compound & symmetry & case & functional & remark & result & experiment \\
\hline
WSn3STe7 & Pm & - & rev-vdW-DF2 & - & N(E) within ~0.4 eV of EF 0.565 states/eV per atom & - \\
GeSi₃ & No. 160 & - & DFT-PBEsol & without LO-TO splitting & highest optical phonon frequency at Γ 491 1/cm & Si0.75Ge0.25 (diamond-type random alloy, Fd-3m): highest zone-centre phonon = 502 cm⁻¹ (film, 300 K, Raman scattering) \\
GaAlAsSb & No. 160 & - & HSE06@PBE & - & calculated electronic band gap 0.84 eV & - \\
PdNiGe & No. 156 & (0001) in-plane biaxial strain of -1.6% & MACE-MPA-0 (machine-learned potential) & - & E_strained − E_unstrained 3.581 meV/atom; average in-plane normal stress (+ tensile, − compressive) -2.529 GPa & - \\
SnSi7 & P-43m & on the lattice of GeSi7 & rSCAN & - & calculated lowest direct band-gap energy E_dir 0.277 eV & - \\
VPdTe₂S₂ & No. 10 & - & r²SCAN+rVV10 & - & N(E) within ~0.2 eV of EF 0.604 states/eV per atom & - \\
In₂AlGaSb₃As & No. 38 & - & AM05 & - & calculated electronic band gap 0.00 eV & - \\
SnGe₂SiO₈ & No. 44 & - & rigid-ion Morse (force field) & - & polycrystalline shear modulus in the Voigt-Reuss-Hill approximation 75.42 GPa; Young's modulus (Voigt–Reuss–Hill average) 206.5 GPa; Hill-averaged Poisson ratio 0.369; aggregate compressional wave velocity VP 7.813 km/s; polycrystalline transverse sound velocity 3.561 km/s; elastic Debye temperature θD 559.0 K & - \\
Li₂TiWO₆ & No. 146 & -1.5% uniaxial deformation along [0001] & DFT-PBE & - & E_strained − E_unstrained 1.544 meV/atom; σ (uniaxial, tension positive) -2.931 GPa & - \\
chalcopyrite copper gallium diselenide & - & - & PBEsol+D3(BJ) & - & lowest zone-centre optic mode frequency (negative when imaginary) 55.24 1/cm & - \\
rock-salt CaTe & Fm-3m & +2% uniaxial strain along [001] & DFT (r2SCAN) & without LO-TO splitting & highest optical phonon frequency at Γ 163 1/cm & - \\
cuprite (cuprous oxide) & - & -0.75% uniaxial deformation along [001] & DFT-PBE & - & E_strained − E_unstrained 0.093 meV/atom; σ (uniaxial, tension positive) -0.179 GPa & - \\
Pb2BiNbO6 & Pmm2 & - & rev-vdW-DF2 & - & CBM effective mass 0.54 m_e & - \\
BaLaFe₂O₆ & No. 225 & -3% uniaxial deformation along [111] & SevenNet-l3i5 (machine-learned potential) & - & cell volume per atom 12.4 A^3/atom & - \\
MgCdCu2O4 & P3m1 & - & DFT-PBEsol & - & net magnetization 0.05 μB per atom & - \\
Na₂MnNb₂O₇ & No. 63 & - & DFT (r2SCAN) & - & maximum spin magnetic moment on a single atom 4.560 Bohr magnetons & - \\
HgSbSe₂ & No. 166 & - & DFT (r2SCAN) & - & N(E) within ~0.2 eV of EF 0.483 states/eV per atom; Fermi velocity averaged over the Fermi surface 6.923 10⁵ m/s & - \\
gallium telluride (GaTe) & - & sheet, +1% in-plane uniaxial strain perpendicular to the shortest lattice vector & DFT-PBEsol & - & average nearest-neighbour interatomic distance 2.552 Å; out-of-plane distance between the outermost atoms 4.975 Å; minimum distance from Te to its nearest neighbors 2.666 Å; maximum first-shell bond length around tellurium 2.673 Å; in-plane lateral strain -0.198 % & - \\
Sr₂SnNbO₆ & No. 123 & - & DFT (r2SCAN) & - & formation enthalpy -2.74 eV per atom & - \\
Pt₂PdNiSi₄ & No. 6 & (001) in-plane biaxial strain of -0.75% & DFT (r2SCAN) & - & N(E) within ~0.2 eV of EF 0.250 states/eV per atom & - \\
PtMn & P4/mmm & +1% biaxial strain in the (110) plane & DFT (r2SCAN) & not the ground state & net magnetization 2.21 μB per atom & - \\
Mn₄ZnO₈ & No. 12 & (001) in-plane biaxial strain of +2.4% & CHGNet 0.3.0 (machine-learned potential) & - & cell volume per atom 12.2 A^3/atom & - \\
δ-LiV₂O₅ & - & - & DFT (r2SCAN) & doubtful: it includes the strain energy of another functional's geometry & formation enthalpy -2.51 eV per atom & - \\
ZrPtS₂Se₂ & No. 12 & (100) in-plane biaxial strain of -0.5% & CHGNet 0.3.0+D3(BJ) (machine-learned potential) & - & E_strained − E_unstrained 0.206 meV/atom; average in-plane normal stress (+ tensile, − compressive) -0.280 GPa & - \\
SnCdO2 & P4mm & on the lattice of SnGeO2 & mBJ & - & CBM effective mass 0.35 m_e & - \\
TaGeSi & No. 43 & - & DFT (r2SCAN) & - & cell volume per atom 15.4 A^3/atom & - \\
Sr₂TiPbO₆ & No. 225 & - & SevenNet-l3i5 (machine-learned potential) & - & bulk elastic modulus 143 GPa & - \\
WSSe & - & sheet, in-plane εxx = εyy = +1.6% & PET-MAD-S 1.6 (machine-learned potential) & - & lowest zone-centre optic mode frequency (negative when imaginary) 186.5 1/cm & - \\
Cs₂NaInF₆ & No. 225 & - & PW91 & - & cell volume per atom 18.4 A^3/atom & volume = 17.65 Å³/atom (diffraction) \\
Ga₂Sb₂SeTe₅ & No. 8 & - & PBE+D3(BJ) & - & formation enthalpy -0.16 eV per atom & - \\
InGa₅N₆ & No. 156 & - & DFT-PBEsol & - & cell volume per atom 12.0 A^3/atom & - \\
w-indium nitride & - & (11-20) in-plane biaxial strain of -1% & SevenNet-l3i5+D3(BJ) (machine-learned potential) & - & E_strained − E_unstrained 1.999 meV/atom; average in-plane normal stress (+ tensile, − compressive) -2.014 GPa & - \\